Crystal	Symmetry	Case	experiment	Functional	Remark	Result
Ru3LaSi2	P6/mmm	ε_[0001] = -3%, uniaxial	unstrained Ru3LaSi2 (P6/mmm): a = 5.676, c = 3.558 Å (powder XRD at room temperature)	PBE	-	a-axis length 5.777 angstrom; lattice parameter c 3.501 angstrom; theoretical density 8.176 g/cc; average nearest-neighbor distance ⟨dNN⟩ 2.571 angstrom; shortest center-to-vertex distance in the Si coordination polyhedron 2.418 angstrom; longest Si–neighbour distance in the first coordination sphere 2.418 angstrom
ordered W0.5Mo0.5S1.5Se0.5	Pm	-	-	PBE+D3(BJ)	-	a-axis length 5.507 angstrom; cell length b 3.183 angstrom; lattice parameter c 12.32 angstrom; theoretical density 6.998 g/cc; average nearest-neighbor distance ⟨dNN⟩ 2.422 angstrom; cell angle beta (conventional cell) 90.03 °
GdOBr	P4/nmm	-3% biaxial strain in the (001) plane	unstrained GdOBr (P4/nmm): a = 3.895, c = 8.116 Å	PBE+D3(BJ)	-	a-axis length 3.775 angstrom; lattice parameter c 8.376 angstrom; theoretical density 7.042 g/cc; average nearest-neighbor distance ⟨dNN⟩ 2.540 angstrom; shortest center-to-vertex distance in the Br coordination polyhedron 3.132 angstrom; longest Br–neighbour distance in the first coordination sphere 4.311 angstrom
Hf2Zr3C5	R-3m	-0.5% uniaxial strain along [1-100]	-	PBEsol	-	a-axis length 3.273 angstrom; lattice parameter c 40.27 angstrom; theoretical density 9.182 g/cc; average nearest-neighbor distance ⟨dNN⟩ 2.312 angstrom; shortest center-to-vertex distance in the C coordination polyhedron 2.303 angstrom; longest C–neighbour distance in the first coordination sphere 2.332 angstrom
AlCo3YSi	P6_3/mmc	-	-	PBE	-	a-axis length 5.223 angstrom; lattice parameter c 7.183 angstrom; theoretical density 6.277 g/cc; average nearest-neighbor distance ⟨dNN⟩ 2.457 angstrom
rock salt potassium bromide	-	-	a = 6.6 Å (NaCl type, 298 K), density 2.75 g/cm³ (NaCl type, 293 K, X-ray)	PBE	-	a-axis length 6.709 angstrom; theoretical density 2.618 g/cc; average nearest-neighbor distance ⟨dNN⟩ 3.354 angstrom
Cr2TeO6	P42/mnm	-	a = 4.545, c = 8.995 Å (4 K, neutron powder diffraction)	PBE	not the ground state	a-axis length 4.595 angstrom; lattice parameter c 9.152 angstrom; theoretical density 5.630 g/cc; average nearest-neighbor distance ⟨dNN⟩ 1.971 angstrom; shortest center-to-vertex distance in the Te coordination polyhedron 1.966 angstrom; longest Te–neighbour distance in the first coordination sphere 1.979 angstrom
NiK2O2	I4/mmm	(001) biaxial strain, ε = -2%	unstrained NiK2O2 (I4/mmm): a = 3.953, c = 12.853 Å	PBEsol	-	a-axis length 3.840 angstrom; lattice parameter c 12.76 angstrom; theoretical density 2.981 g/cc; average nearest-neighbor distance ⟨dNN⟩ 2.103 angstrom; shortest center-to-vertex distance in the O coordination polyhedron 1.686 angstrom; longest O–neighbour distance in the first coordination sphere 1.686 angstrom
GdEr3S5Se	P21/m	-	-	PBE+U	-	a-axis length 11.09 angstrom; cell length b 3.970 angstrom; lattice parameter c 11.30 angstrom; cell angle beta (conventional cell) 108.7 °
Hf3Pt	P63/mmc	at 2.5 GPa	-	PBEsol	-	a-axis length 5.890 angstrom; lattice parameter c 5.014 angstrom; theoretical density 16.11 g/cc; average nearest-neighbor distance ⟨dNN⟩ 2.879 angstrom; shortest center-to-vertex distance in the Pt coordination polyhedron 2.946 angstrom; longest Pt–neighbour distance in the first coordination sphere 3.001 angstrom
CsCrP2Se7	C2	at 0.5 GPa	-	PBE	-	a-axis length 9.194 angstrom; cell length b 10.20 angstrom; lattice parameter c 7.171 angstrom; theoretical density 3.985 g/cc; average nearest-neighbor distance ⟨dNN⟩ 2.384 angstrom; shortest center-to-vertex distance in the P coordination polyhedron 2.204 angstrom
ReMoS4	P-6m2	at 1 GPa	-	rVV10	-	a-axis length 3.227 angstrom; lattice parameter c 12.06 angstrom; theoretical density 6.266 g/cc; average nearest-neighbor distance ⟨dNN⟩ 2.428 angstrom; average nearest-neighbor distance at the 6-coordinate Mo site 2.438 angstrom